DFT results

ilmenite NaSbO3 [R-3, No. 148]; DFT (r2SCAN); mean atomic volume: 12.9 Å³ per atom; vs measured: volume = 12.92 Å³/atom (diffraction)
GaAlNAs [R3m]; MACE-MPA-0 (machine-learned potential); mean atomic volume: 16.8 Å³ per atom